Ga2 Sr1 (P6/mmm), +4.5% uniaxial strain along [1-100] / PBEsol / volume 25.7 Å³/atom
ordered Hg0.25Zn0.75S0.5Se0.5 (R3m), +2% biaxial strain in the (0001) plane / Stillinger-Weber (force field) / volume 22.9 Å³/atom
ordered GaP0.875Sb0.125 (I-42m), -1.6% biaxial strain in the (001) plane / PBEsol / volume 20.6 Å³/atom
Na3GaTe4 (I-42m) / HSE06 / volume 37.4 Å³/atom
As3 Na1 Zn4 (R-3m), -0.8% uniaxial strain along [11-20] / r2SCAN / volume 20.1 Å³/atom; vs expt.: unstrained As3 Na1 Zn4 (R-3m): volume 20.61 Å³/atom (200 K, diffraction)
N2 Se2 Sr5 (C2/m), at 2 GPa / PBEsol / volume 24.7 Å³/atom
Hf4 V5 (I4/mmm) / PBEsol / volume 16.6 Å³/atom
BaCa3Pd6Cu2 (R3m) / r2SCAN / volume 19.0 Å³/atom
As2 Bi1 Pd2 Sb1 (P21) / PET-OMat-S (machine-learned potential) / volume 21.8 Å³/atom
Al3 C2 Hf2 Ti1 (P3m1) / PET-OMat-S (machine-learned potential) / volume 15.0 Å³/atom
Hf2Ta2S5Se3 (P3m1), at 1.5 GPa / r2SCAN+D3(BJ) / volume 21.0 Å³/atom
Ga1 In1 Mg1 O4 (R3m) / PBEsol / volume 11.7 Å³/atom
Fe1 O6 Rb2 Se2 (R-3m) / PBEsol / volume 15.7 Å³/atom
Zr3MoRu2Si3 (Amm2), -1.5% uniaxial strain along [001] / r2SCAN / volume 16.0 Å³/atom
C38-type MnAlGe / r2SCAN (remark: doubtful) / volume 14.8 Å³/atom; vs expt.: volume 15.15 Å³/atom (diffraction)
N1 Ta1 Te1 (P4/nmm) / r2SCAN+D3(BJ) / volume 18.6 Å³/atom